{"compound": "Ti2Si3C5", "space_group": "P3m1", "system": "at 20 GPa", "method": "GGA-PBEsol", "remark": "doubtful", "static dielectric constant": 17.9}
{"compound": "CuSnO2", "system": "2D sheet, uniaxial strain of +2% parallel to the shortest primitive vector", "method": "GGA-PBEsol", "remark": "doubtful", "work function [eV]": 5.20}
{"compound": "Ag3Au5", "space_group": "I4/mmm, no. 139", "system": "biaxial ε_∥ = +2%, (110) plane", "method": "GGA-PBE", "remark": "doubtful: the k-mesh, or the interpolation on it, may be too coarse", "density of states within about 0.2 eV of the Fermi level [states/eV per atom]": 0.265}
{"compound": "CsCl-type RuAl", "system": "biaxial ε_∥ = +0.75%, (111) plane", "method": "TPSS", "theoretical band gap [eV]": 0.00, "measured": "unstrained RuAl (Pm-3m): band gap = 0 eV (metallic, no gap)"}
{"compound": "cubic perovskite RbZnF3", "method": "r²SCAN", "remark": "without LO-TO splitting", "highest zone-center phonon frequency [cm-1]": 374}
{"compound": "AgBiPBr", "space_group": "Pm, no. 6", "system": "at 1.5 GPa", "method": "PET-MAD-S 1.6 (machine-learned potential)", "volume [Å³/atom]": 24.2}
{"compound": "Lu3Ni8Al", "space_group": "P63/mmc, no. 194", "method": "GGA-PBE", "largest spin moment on one atom [μB]": 0.000}
{"compound": "BaSrGe2S6", "space_group": "P-6m2, no. 187", "method": "SevenNet-l3i5 (machine-learned potential)", "remark": "without LO-TO splitting", "highest zone-center phonon frequency [cm-1]": 323}